DFT results

* Pd3CuZn2 [P4/mmm]: hybrid DFT (HSE06) (remark: without LO-TO splitting) highest-frequency Γ mode without LO–TO splitting 203 1/cm
* BeHgZnSe3 [Imm2]: DFT (PBEsol) (remark: without LO-TO splitting) highest-frequency Γ mode without LO–TO splitting 486 1/cm
* ScSbNi2O6 [R3], -1.5% biaxial strain in the (11-20) plane, other dimensions held: hybrid DFT (HSE06) (remark: not the ground state; without LO-TO splitting) highest-frequency Γ mode without LO–TO splitting 752 1/cm; vs experiment: unstrained ScSbNi2O6 (R3): highest zone-centre phonon = 723 cm⁻¹ (polycrystal, unpolarised Raman)
* Ga3BP4 [Amm2]: GFN1-xTB (tight binding) (remark: without LO-TO splitting) highest-frequency Γ mode without LO–TO splitting 493 1/cm
* Nb5In [P4/mmm]: optB88-vdW (remark: without LO-TO splitting) highest-frequency Γ mode without LO–TO splitting 219 1/cm
* Lu2BiAsO8 [C2], -1.2% biaxial strain in the (001) plane: DFT (PBEsol) (remark: without LO-TO splitting) highest-frequency Γ mode without LO–TO splitting 772 1/cm
* Rb2Cu2HfS4 [C222], +1.5% uniaxial strain along [001]: DFT (PBEsol) (remark: without LO-TO splitting) highest-frequency Γ mode without LO–TO splitting 382 1/cm
* CsVS2 [C2/c], -2% uniaxial strain along [010]: DFT (PBEsol) (remark: without LO-TO splitting) highest-frequency Γ mode without LO–TO splitting 470 1/cm